Simulation summary

At the DFT-r2SCAN level, tetragonal Cu4Pd4Fe in I4/mmm shows a V/N of 13 Å³ per atom.

At the DFT-r2SCAN level, orthorhombic PaON in Pnma shows a V/N of 13 Å³ per atom.

According to DFT-r2SCAN, orthorhombic CuAgSe in Cmcm has a V/N of 20 Å³ per atom. In the lab, CuAgSe (Pmmn) shows a volume of 17.57 Å³/atom (diffraction).

At the DFT-r2SCAN level, monoclinic Au2Ag6Pd in C2/m shows a V/N of 17 Å³ per atom.

According to DFT-r2SCAN, tetragonal Sn2Au2Sr in I4/mmm has a V/N of 26 Å³ per atom.

At the DFT-r2SCAN level, tetragonal Ir5Mo4Mg in P4/mmm shows a V/N of 15 Å³ per atom.

At the DFT-r2SCAN level, Sc3MnRh4 in P4/mmm shows a V/N of 16 Å³ per atom.

At the r2SCAN+rVV10 level, monoclinic C12H18Br4 in Cc shows a V/N of 11 Å³ per atom.